DFT results

compound & space group & system & functional & remark & result & expt. \\
\hline
BiNb2Ge2Sb & #99 & - & GGA-PBEsol & - & lattice constant a 3.737 Å; lattice constant c 8.282 Å; density 9.501 g/cm³; mean distance to the nearest neighbour 2.756 Å; shortest distance from Ge to its first shell of neighbours 2.643 Å; longest distance from Ge to its first shell of neighbours 2.739 Å & - \\
c-silicon & - & - & LDA & - & volume 20 Å³ per atom & volume = 20.02 Å³/atom (diffraction) \\
B6Sb5N & #157 & - & GGA-PBE & - & electron effective mass 0.32 electron masses & - \\
InSbSeTe2 & - & two-dimensional structure, in the BiSbSeTe2 lattice & GGA-PBE & doubtful & electron affinity 4.5 eV & - \\
IrAgGa6 & #187 & P = 4 GPa & GGA-PBEsol & - & density of states within about 0.2 eV of the Fermi level 0.386 states/eV per atom & - \\
Zr3Si3N8 & #146 & - & revTPSS & - & hole mass (harmonic mean over directions) 1.821 m_e & - \\
Cd4S3Se & P3m1 & - & PET-OMat-S+D3(BJ) (machine-learned potential) & - & volume 26 Å³ per atom & - \\
W4N3 & #139 & P = 4 GPa & GGA-PBE & - & density of states within about 0.2 eV of the Fermi level 0.690 states/eV per atom & - \\
ScTaO4 & Cmc21 & - & GGA-PBEsol & - & volume 13 Å³ per atom & - \\
Sn2LiAg3H4 & #5 & - & r²SCAN & doubtful: it includes the strain energy of another functional's geometry & formation energy 0.3 eV per atom & - \\
GaAlNSb & #156 & - & PET-OMAD-S (machine-learned potential) & - & formation energy -0.1 eV per atom & - \\
Ti4PdPt3Sn4 & #215 & +4.5% [110]/[001] shear strain & r²SCAN & - & hole mass (harmonic mean over directions) 0.748 m_e; energy relative to the unstrained cell 8.744 meV/atom; shear stress 3.142 GPa & - \\
Zn3InGaO6 & #160 & P = 12 GPa & GGA-PBEsol & - & volume 11 Å³ per atom & - \\
SiGe & #156 & -1% uniaxial strain parallel to [1-100] & PET-OMat-S+D3(BJ) (machine-learned potential) & - & volume 21 Å³ per atom & - \\
InS & P63/mmc & on the lattice of InSe & PBE+D3(BJ) & - & elastic constant C13 2.15 GPa; elastic constant C33 6.88 GPa; elastic constant C44 5.55 GPa; Poisson's ratio (Hill average) 0.153 & - \\
wurtzite cadmium sulphide & #186 & - & r²SCAN & - & theoretical band gap 1.6 eV & band gap = 2.4 eV (295 K) \\
zirconium titanate & #65 & +0.75% uniaxial strain parallel to [001] & PET-MAD-S 1.6+D3(BJ) (machine-learned potential) & without LO-TO splitting & highest zone-center phonon 800 cm⁻¹ & unstrained ZrTiO4 (zirconium titanate, Zr/Ti disordered, Pbcn): highest zone-centre phonon = 790 cm⁻¹ (powder, Raman spectroscopy) \\
InBAlN3 & #156 & - & PBE0 & - & theoretical band gap 2.8 eV & - \\
In6Al2N7As & #8 & - & r²SCAN & - & theoretical band gap 0.0 eV & - \\
fluorite-type PtIn2 & - & (001) biaxial strain, ε = +2% & PET-OMat-S (machine-learned potential) & without LO-TO splitting & highest zone-center phonon 134 cm⁻¹ & - \\
AuScSeTe & #156 & P = 2 GPa & GGA-PBEsol & - & volume 26 Å³ per atom & - \\
Na3PtMnO4 & #63 & - & PBE+U & - & volume 14 Å³ per atom & - \\
face-centered cubic aluminum & - & - & PET-OMAD-S (machine-learned potential) & - & shear modulus (Hill average) 37.25 GPa; Young's modulus (Hill average) 96.98 GPa; elastic constant C11 122.0 GPa; elastic constant C12 61.32 GPa; elastic constant C44 42.71 GPa & shear modulus = 27 GPa (291 K), Young's modulus = 70 GPa (thin rod), C11 = 108 GPa (fcc), C12 = 60.41 GPa (single crystal, 300 K), C44 = 29 GPa (fcc, single crystal) \\
MoWN2 & #156 & - & LAK & doubtful: it includes the strain energy of another functional's geometry & energy relative to the P-6m2 order with 8% unlike pairs -13.66 meV/atom & - \\